Calculated properties

wurtzite ZnTe (P63mc) was studied in DFT (PBE) (remark: doubtful), where its mean electronic relative permittivity equals 8.784. In experiments on ZnTe (F-43m), the electronic permittivity is 7.28 (300 K).

Within MACE-MPA-0 (machine-learned potential), CaCNP (R3m) is found to have a formation energy of -0.46 eV per atom.

Within r2SCAN meta-GGA, chalcopyrite silver aluminum ditelluride (+3% uniaxial strain parallel to [100]) is found to have a lowest optical phonon at the zone centre (negative if imaginary) of 30.94 cm⁻¹, a mean electronic relative permittivity of 7.569 and a long-wavelength refractive index (mean over directions) of 2.751.

Ba2SbTaO6 (P4/mmm) was studied in r2SCAN meta-GGA, where its volume equals 15.1 Å³ per atom.

Within DFT-LDA, SnSi11 (P3m1) is found to have a volume of 20.5 Å³ per atom.

Within GFN1-xTB (tight binding), a 2D sheet of MoWS2Se2 (isotropic in-plane strain of +0.8%) is found to have a computed smallest direct gap of 1.639 eV.

GaIn3Sb3As (Amm2) was studied in PET-OMAD-S (machine-learned potential), where its volume equals 31.5 Å³ per atom.

InP (indium monophosphide) (P-6m2) was studied in DFT (PBEsol), where its volume equals 21.0 Å³ per atom. When InP (F-43m) is measured, the volume is 25.27 Å³/atom (diffraction).

GaAlN2 (P3m1) (P3m1 order with 33% unlike pairs) was studied in MACE-MPA-0 (machine-learned potential), where its energy relative to the P3m1 order with 17% unlike pairs equals 1.484 meV/atom.

AlIn2N3 (P3m1) was studied in DFT (PBEsol), where its elastic Debye temperature equals 454.4 K.

Within rigid-ion Morse (force field), olivine dimagnesium silicate (-3% uniaxial strain parallel to [100]) is found to have a volume of 10.4 Å³ per atom. As measured, unstrained Mg2SiO4 (Pnma) has a volume of 10.37 Å³/atom (diffraction).

W3MoS2Se6 (P3m1) (-3% uniaxial strain along [1-100]) was studied in PBE+D3(BJ), where its mean transverse strain equals 0.532 %.

YbMn2SbBi (P3m1) was studied in DFT (PBEsol), where its volume equals 24.5 Å³ per atom.

Within revPBE, Zr2HfN3 (P-3m1) (on the lattice of Zr2TiN3) is found to have a density of states within about 0.2 eV of the Fermi level of 0.282 states/eV per atom.

BiAgO2 (P4mm) was studied in PBE+D3(BJ), where its formation energy equals -0.60 eV per atom.

GaN (gallium mononitride) (+1.5% biaxial strain parallel to (0001), zero out-of-plane strain) was studied in r2SCAN+D3(BJ)-ATM, where its electron effective mass equals 0.17 electron masses. Experiment gives unstrained GaN (wurtzite, P63mc) an electron mass of 0.2 m_e (300 K).

HgSbO2 (R-3m) was studied in SevenNet-0 (machine-learned potential) (remark: doubtful: it relaxed to a cell whose proportions differ from the given one's by over 8%; without LO-TO splitting), where its highest zone-center phonon equals 385 cm⁻¹.

Within r2SCAN meta-GGA, ZrHf2Y (Pmm2) (+1.2% uniaxial strain parallel to [001]) is found to have a volume of 24.8 Å³ per atom.

Within SevenNet-0 (machine-learned potential), rutile tin(IV) oxide (P4_2/mnm) (+1.5% uniaxial strain parallel to [001]) is found to have a volume of 12.6 Å³ per atom. As measured, unstrained SnO2 (P42/mnm) has a volume of 11.91 Å³/atom (diffraction).

Within DFT (PBE), KNaGe7 (P3m1) is found to have a volume of 22.4 Å³ per atom.

A 2D sheet of Ga2TeSe (uniaxially strained in-plane by +1%, normal to a shortest lattice vector) was studied in r2SCAN meta-GGA (remark: doubtful), where its ionization energy equals 5.77 eV.

NaLuSSe (I4_1md) (+1.5% uniaxial strain parallel to [110]) was studied in DFT (PBEsol), where its hole mass (harmonic mean over directions) equals 0.415 m_e.

Within LAK, Al3Ir (P-6m2) is found to have a density of states within about 0.2 eV of the Fermi level of 0.364 states/eV per atom.

Within r2SCAN meta-GGA, TiSe2 (titanium(IV) selenide) (P4_2/nmc) (remark: doubtful: the gap is so narrow that the bands may be crossed or inverted) is found to have a computed band gap of 0.02 eV. As measured, TiSe2 (1T, normal (undistorted) phase, P-3m1) has a band gap of 0.08 eV (single crystal, ARPES).

Within SCAN, Hg5Se4Te (I-4m2) (+1.5% uniaxial strain parallel to [100]) is found to have a computed band gap of 0.00 eV.

A 2D sheet of Bi2Sb4Te9 was studied in rSCAN, where its ionization energy equals 5.33 eV.

CrAgSeTe (R3m) (biaxially strained by -1.5% in the (0001) plane) was studied in DFT (PBEsol), where its strain normal to the (0001) plane equals 1.161 %.

Al2GaInN4 (P3m1) was studied in PET-OMat-S (machine-learned potential), where its volume equals 12.2 Å³ per atom.

Within r2SCAN meta-GGA, cubic perovskite SrNbO3 (Pm-3m) (-1% biaxial strain in the (001) plane) is found to have a volume of 13.0 Å³ per atom. As measured, unstrained SrNbO3 (Pnma) has a volume of 13.07 Å³/atom (diffraction).

SnZrCa2O6 (Pmm2) was studied in rigid-ion Morse (force field), where its volume equals 13.6 Å³ per atom.

In4PAs2Sb (P3m1) was studied in PET-MAD-S 1.6 (machine-learned potential), where its lowest optical phonon at the zone centre (negative if imaginary) equals 35.05 cm⁻¹.

Within MACE-MPA-0 (machine-learned potential), FeSb (iron monoantimonide) (P6_3/mmc) (remark: not the ground state) is found to have a formation energy of 0.03 eV per atom. Measurements on FeSb (P63/mmc) find a formation enthalpy of -10 kJ/mol.